DFT results

Within DFT (r2SCAN), rhombohedral Ag3 P2 Rb3 in R-3m (temperature: 600, doping: 19) is found to have a Fermi surface complexity factor at an electron concentration of 10¹⁹ cm⁻³ and 600 K of 2.1, an n-type PF_best/PF_worst at 600 K and the optimal doping for the best axis of 1.3, a hole Fermi-surface complexity factor (carrier density 10¹⁹ cm⁻³, T = 600 K) of 2.8 and a best-to-worst-axis S²σ ratio at 600 K, at the hole concentration that maximizes the best-axis S²σ of 1.4.

Within r2SCAN+rVV10, cubic Ca1 In7 in Fm-3m is found to have a theoretical density of 6.84 g cm⁻³, a cohesive energy of the solid of 2.79 eV atom⁻¹ and an electronic DOS g(E_F) of 0.49 per eV per atom.

orthorhombic B4 Cr1 Y1 in Pbam (temperature: 198, mass of: B, mass: 70.0) was studied in Boltzmann equation in r2SCAN, with B's mass set to 70 (remark: without scattering by electrons or spins), where its r2SCAN Boltzmann-transport lattice thermal conductivity κ_lat at 198 K, averaged over x, y and z, with the mass of one element artificially changed equals 34.41 W/m·K, its lattice thermal conductivity along the most conductive direction at 198 K (BTE, r2SCAN, atomic mass of one element changed) equals 38.75 W/m·K, its lowest directional κ_L at 198 K (r2SCAN, phonon BTE, mass of one element altered) equals 31.88 W/m·K, its ratio of maximum to minimum directional lattice thermal conductivity at 198 K from the Boltzmann transport equation with r2SCAN and an altered atomic mass for one element equals 1.22, its orientationally averaged lattice thermal conductivity κ_l at 198 K with monoisotopic elements and mass substitution on one species (Peierls–Boltzmann equation, r2SCAN) equals 45.86 W/m·K and its κ_ph,a (198 K, r2SCAN BTE, modified mass for one atomic species) equals 38.75 W/m·K.

Within DFT (r2SCAN), monoclinic Cs5 Ga3 Se7 in C2/m is found to have an optical dielectric constant calculated with r2SCAN of 4.05.

Nb3Cr3N in Fd-3m was studied in DFT (PBEsol), where its cell volume per atom equals 13.1 Å3/atom.

tetragonal Ga2 Si1 Te1 in I-42d (gap: HSE06, wavelength: 2000, thickness: 500) was studied in an independent-particle absorption spectrum (r2SCAN, shifted to HSE06's gap), where its calculated offset of the absorption edge above E_g equals 0.31 eV, its real refractive index (2000 nm) equals 3.44 and its 2000 nm birefringence equals 0.034.

Within r2SCAN+U, monoclinic Ag1 As1 O4 in C2/c is found to have a formation energy of -0.86 eV atom⁻¹.

hexagonal calcia (CaO) in P63/mmc was studied in r2SCAN+rVV10, where its cell volume per atom equals 16.2 Å3/atom. Measurements on CaO (Fm-3m) find a volume of 13.92 Å³/atom (300 K, diffraction).

Within DFT (r2SCAN), orthorhombic ordered Sn0.75Ge0.25O2 in Immm is found to have a cell volume per atom of 11.4 Å3/atom.

Within Boltzmann equation in r2SCAN, α-Zn2V2O7 in C2/c is found to have a r2SCAN BTE coherent share of κ_lat at room temperature of 23.43 %, a ratio of largest to smallest principal lattice thermal conductivity at room temperature from the phonon Boltzmann equation at the r²SCAN level of 1.34, a 300 K lattice thermal conductivity (LTC) in the lowest-κ direction from r2SCAN Boltzmann transport calculations of 2.06 W/m·K, an average phonon broadening relative to mode frequency at room temperature from the BTE with the r2SCAN functional of 4.23 % and a mean phonon thermal conductivity at room temperature calculated with the r2SCAN functional of 2.4 W/m·K.

spinel zinc gallium oxide in Fd-3m (shells: O 2p Zn 3d) was studied in PBEsol-1/2 on O 2p and Zn 3d, where its minimum direct gap minus fundamental gap from PBEsol-1/2 applied to the O 2p and Zn 3d orbitals equals 0.12 eV.

Within DFT (r2SCAN), the (211) C15 ZrCo2 surface in Fd-3m is found to have an E_vac − E_F of 4.02 eV.

trigonal S1 Te1 Zr1 in P3m1 was studied in r2SCAN+rVV10, where its r2SCAN BTE mean free path Λ_50 at 50% thermal conductivity accumulation at room temperature equals 43.0 nm and its four-phonon (4ph) share of scattering among the phonons responsible for heat transport at room temperature from the Peierls–Boltzmann equation in r2SCAN equals 5.8 %.

the (112) tetragonal Nb2 Pd9 Zr1 surface in I4/mmm was studied in DFT (r2SCAN), where its E_vac − E_F equals 4.22 eV.

the (401) monoclinic As1 Sb1 Te3 surface in C2/m was studied in r2SCAN+rVV10, where its surface energy γ equals 0.23 J/m².

The (321) surface of A15 Mo3Ga in Pm-3n was studied in DFT (r2SCAN), where its surface energy γ equals 2.99 J/m².

trigonal Mo1 O6 Sc2 in P321 (gap: own, wavelength: 589, thickness: 500) was studied in DFT (r2SCAN), where its calculated offset of the absorption edge above E_g equals 0.13 eV, its calculated Kane parameter E_p for the transition across the lowest direct bandgap equals 0.17 eV, its real refractive index (589 nm) equals 2.44 and its 589 nm birefringence equals 0.033.

orthorhombic Ba2 Ga1 Te5 Y1 in Cmc21 was studied in r2SCAN+rVV10, where its largest eigenvalue of κ_lat (r2SCAN, phonon BTE, T = 300 K) equals 2.59 W/m·K.

triclinic Ca1 Fe1 O14 P4 V1 in P1 was studied in r2SCAN+U (remark: the magnetic order is undecided), where its maximum atomic magnetic moment μ_max equals 4.04 Bohr magnetons, its J_s equals 0.13 T and its energy gain of the FM state over the most stable alternative spin configuration equals -3 meV per magnetic atom.

hexagonal As1 B1 Ca3 O3 in P63/mmc was studied in DFT (r2SCAN), where its B_0 equals 70 GPa.

Within hybrid DFT (HSE06), cubic Cl6 Mo1 Na1 Rb2 in Fm-3m is found to have a formation energy of -1.73 eV atom⁻¹.

orthorhombic B1 Pt2 in Pnnm was studied in r2SCAN, intrinsic part, bands filled at 300 K, where its r2SCAN spin Hall conductivity with spin polarization parallel to the spin current equals 23 ħ/e S/cm and its spin Hall conductivity (r2SCAN) equals 362 ħ/e S/cm.

Within DFT (r2SCAN), the (20-1) surface of Pb5Zr3Ti2O15 in Cm (remark: perhaps lowered by a distortion) is found to have a surface energy γ of 1.38 J/m².

Within DFT (PBEsol), antiperovskite Ti3InN is found to have a B_0 of 169 GPa.